Computed values

With MS2, we obtain for K2PtH4(100) surface (space group P42/mnm) (film 5.6 angstroms in thickness) a computed band-gap energy of 3.3 eV. Calculations on In substituting for Al (4-fold site) in Ca2Al2O5 (space group Fmmm) (1 in 8) with SG4 yield a substitutional energy of 4.3 eV. Calculations on TiFe4Zn (space group F-43m) with optB86b-vdW (remark: doubtful) yield a DOS within ~0.4 eV of E_F of 0.867 states/eV per atom, a spin polarization near the Fermi level of -7.15 % and a maximum local spin moment of 1.711 μB. Calculations on VAlF5(001) surface (space group Immm) (film 11.3 angstroms in thickness) with HSEsol (remark: doubtful: it includes the strain energy of another functional's geometry) yield a specific surface energy of 1.0 J m-2. Calculations on a neutral native C interstitial (C_i) in Ti3PtC2 (space group P63/mmc) (supercell size: 48 atoms, reference: pure elements) with DFT (r2SCAN) yield a formation enthalpy of 0.6 eV. With LAK, we obtain for the (100) surface of Ru2GeSi (space group P21) (9.5 Å film) (remark: doubtful: it includes the strain energy of another functional's geometry) a specific surface energy of 1.7 J m-2. Calculations on a substitutional Hf impurity at the Sn site (HfSn) in CdI2-type SnSe2 (5.56% Hf-doped) with HSE06+D3 yield a computed width of the largest electronic gap close to E_F of 1.466 eV and a computed energy of the lowest unoccupied state relative to the highest occupied state of 1.466 eV. Experimentally, undoped SnSe2 (1T layered hexagonal (trigonal), P-3m1) has a band gap of 1.0 eV (optical absorption). With LAK, we obtain for Pb3S2Te(010) surface (space group C2/c) (film 6.5 angstroms in thickness) a work function φ of 4.5 eV. With PET-OMAD-S (machine-learned potential), we obtain for a neutral Ba vacancy in BaPd4SnP2 (space group P4/mmm) (32-atom cell, from the pure elements) a formation enthalpy of 3.5 eV. Calculations on Na2CdSiSe4(100) surface (space group I-42m) (film 11.2 angstroms in thickness) with hybrid DFT (HSE06) yield a computed band-gap energy of 3.0 eV. Calculations on a neutral Cu vacancy in ScCu2Zn10 (space group P-1) (26-atom cell, from the pure elements) with DFT-PBEsol yield a formation enthalpy of 1.0 eV. Calculations on Sc2ZrCo3 (space group P4/mmm) with optPBE-vdW yield a magnetic moment of 0.2 Bohr magnetons per atom. With DFT-PBEsol, we obtain for Ba2Cu3O5(100) surface (space group Cmmm) (film 7.9 angstroms in thickness) a work function φ of 4.1 eV. Calculations on the (101) surface of MgSc4Al5 (space group P4/mmm) (9.3 Å film) with PET-OMAD-S (machine-learned potential) yield a specific surface energy of 1.4 J m-2. With hybrid DFT (HSE06), we obtain for PdZnF6 (space group R-3) an atomic volume of 13 A^3/atom. Experimentally, it has a volume of 12.10 Å³/atom (diffraction). With r²SCAN+D3(BJ), we obtain for a 2D form of Sn2S3Te a valence band maximum below the vacuum level of 6.2 eV. Calculations on CaGa4 (space group C2/m) with SCAN+rVV10 yield a DOS within ~0.2 eV of E_F of 0.172 states/eV per atom. With SevenNet-0 (machine-learned potential), we obtain for a substitutional Fe impurity at the Cu site (FeCu) in Ru2NiCu (space group P4/mmm) (1/9 substitution) a substitutional energy of 0.2 eV. Calculations on ZrTa3C4 (space group Pmmm) with DFT (r2SCAN) yield a DOS within ~0.4 eV of E_F of 0.306 states/eV per atom. Calculations on the (100) surface of Cs2AuMnBr6 (space group I4/mmm) (11.6 Å film) with DFT (r2SCAN) yield a maximum local spin moment of 3.997 μB. Calculations on a neutral Sb vacancy (VSb) (site 5 of 8) in In2GaAlSb4 (space group Pm) (supercell size: 32 atoms, reference: pure elements) with DFT (LDA) (remark: doubtful: it includes the strain energy of another functional's geometry) yield a formation enthalpy of 2.4 eV. With r²SCAN+rVV10, we obtain for a neutral Cu vacancy in Ti2Rh9Cu (space group P4/mmm) (48-atom cell) a DOS within ~0.4 eV of E_F of 0.883 states/eV per atom. With HISS, we obtain for SrYO (space group C2/m) a DOS within ~0.4 eV of E_F of 0.533 states/eV per atom. With r²SCAN+rVV10, we obtain for a 2D form of CoSe2 (space group P-3m1) (layer number N = 1) a cleavage energy E_cl of 0.6 J m-2.